Calculated properties

At the RPBE//rev-vdW-DF2 level, ZrB12 (space group Fm-3m) (remark: not checked against measurements) shows a formation energy per atom of -0.21 eV/atom.
According to RPBE//rev-vdW-DF2, TiF2 (space group No. 225) (remark: not checked against measurements; open d shells are described poorly without a U) has a formation energy per atom of -2.59 eV/atom.
According to r2SCAN+rVV10//rev-vdW-DF2, NbO (space group No. 221) (remark: not checked against measurements; has imaginary modes) has a formation energy per atom of -2.27 eV/atom. In the lab, it shows a formation enthalpy of -405.8 kJ/mol (298 K).
According to r2SCAN+rVV10//rev-vdW-DF2, Pt3Al (space group No. 127) has a formation energy per atom of -0.73 eV/atom. Experimentally, it has a formation enthalpy of -280 kJ/mol (quoted from the de Boer 1988 and Pretorius 1991 compilations).
At the rev-vdW-DF2 level, Pd2Al (space group No. 62) (remark: counts from a falsely ferromagnetic state of an element) shows a formation energy per atom of -0.83 eV/atom.
At the optB88-vdW//rev-vdW-DF2 level, VCl5 (space group No. 2) (remark: not checked against measurements; has imaginary modes) shows a formation energy per atom of -1.25 eV/atom.
At the r2SCAN+rVV10//rev-vdW-DF2 level, Co2Si (space group Pnma) shows a formation energy per atom of -0.35 eV/atom. In experiments on Co2Si (Pnma), the formation enthalpy is -27.6 kcal/mol (Co2Si type, orthorhombic).
At the r2SCAN+rVV10//rev-vdW-DF2 level, D022 NbAl3 (space group I4/mmm) shows a formation energy per atom of -0.48 eV/atom.